Computed values

- α-antimony telluride, Sb-site Cr, 1-in-14 replacement: SevenNet-l3i5+D3(BJ) (machine-learned potential) substitution energy E_sub -0.21 eV
- CuScSe2 in P3m1, no. 156: HSE06 V/N 21.2 Å³ per atom
- CaFeNiAs2, (100) film, about 8 Å thick, with Sb for the outermost As: HSE06 (remark: doubtful) workfunction 4.07 eV
- Zn5Au in P21/m, no. 11, (001) facet, slab thickness = 11.3 Å: r2SCAN workfunction 4.59 eV
- Ti2La2SiO9 in C2/m, no. 12, Ti-site In (site 1 of 2), 1-in-4 replacement: r²SCANh (remark: doubtful) calculated widest gap in the density of states around EF 3.606 eV, net spin magnetic moment per cell 1 μB
- PdYAs in P31m, no. 157, neutral As-site vacancy (next to 3 Pd and 6 Y), simulation box of 27 atoms: PBEsol calculated energy gap between occupied and unoccupied states 0.000 eV
- CaTeO4 (calcium tellurate) in Pbcn, no. 60, O-site N (next to 2 Te), 1-in-32 replacement: rev-vdW-DF2 net spin magnetic moment per cell 1.004 μB, largest on-site spin moment 0.541 μB
- Hg2CdSeO6 in P-1, no. 2: HSE06 length of lattice vector a 6.904 Å, b lattice parameter 7.218 Å, cell parameter along the c axis 7.651 Å [expt.: a = 6.91, b = 7.179, c = 7.456 Å (diffraction, on the paper's own axes)]
- TiGaAl in I41/amd: PBEsol DOS within ~0.4 eV of EF 0.445 states/eV per atom
- NiZnYGe2 in I-4m2, no. 119, Y-site Hf, 1-in-5 replacement: r²SCAN+SOC (remark: doubtful: it includes the strain energy of another functional's geometry) substitution energy E_sub 1.88 eV
- ZnCu3Mg2 in P63/mmc, no. 194: HSE06 DOS within ~0.4 eV of EF 0.293 states/eV per atom
- RuTaTi4 in C2/m, no. 12, (010) facet, slab thickness = 8.9 Å: r²SCAN+D3(BJ)+SOC calculated band-gap energy 0.00 eV
- CaSiN2 in I-42d, (110) surface, 7.4 Å film: LDA (remark: doubtful: it includes the strain energy of another functional's geometry) surface energy γ 1.87 J/m^2
- Pt2S2SeTe in P3m1, no. 156, Te-site Sb (site 2 of 2), 1-in-6 replacement: rev-vdW-DF2 (remark: doubtful: it includes the strain energy of another functional's geometry) substitution energy E_sub 0.07 eV
- AuCa6Sb2 in P-62m, no. 189: PET-OMat-S (machine-learned potential) elastic stiffness constant C44 23.95 GPa, Poisson's ratio (Hill) 0.251, polycrystalline longitudinal elastic wave velocity vl 3.975 km/s, aggregate shear-wave velocity VS 2.292 km/s, Debye temperature from elastic constants 241.5 K
- Sn2Au2CuAg in Cmme, no. 67, (010) facet, slab thickness = 6.6 Å: r²SCAN+D3(BJ)+SOC workfunction 4.47 eV
- HgCe in Pm-3m, no. 221: HSE06 DOS within ~0.2 eV of EF 0.709 states/eV per atom, spin polarization near the Fermi level 32.13 %, largest on-site spin moment 1.271 μB
- LaTaO4 (lanthanum tantalate) in I41/a, no. 88, (001) facet, slab thickness = 8.6 Å: HSE06 calculated direct gap Eg,dir 5.815 eV
- α-strontium uranate: r2SCAN static dielectric constant 19.3
- La2O in P4/mmm, no. 123, (110) facet, slab thickness = 10.2 Å: HISS DOS within ~0.2 eV of EF 0.774 states/eV per atom
- Ni4Pt2Co in R3m, no. 160: SevenNet-l3i5 (machine-learned potential) elastic stiffness constant C44 67.86 GPa, Poisson's ratio (Hill) 0.354, polycrystalline longitudinal elastic wave velocity vl 4.983 km/s, aggregate shear-wave velocity VS 2.365 km/s, Debye temperature from elastic constants 340.9 K
- Y4Au3Zn in P4/mmm, (110) surface, 12.6 Å film: HSE12s (remark: doubtful: it includes the strain energy of another functional's geometry) surface energy γ 1.08 J/m^2
- Nb3Ru in Pm-3n, V substituting for Nb, 1 in 24: HSE06 DOS within ~0.4 eV of EF 0.540 states/eV per atom
- Sr6Sb3O2 in I4/mmm, (101) surface, 9.7 Å film: PBEsol workfunction 3.08 eV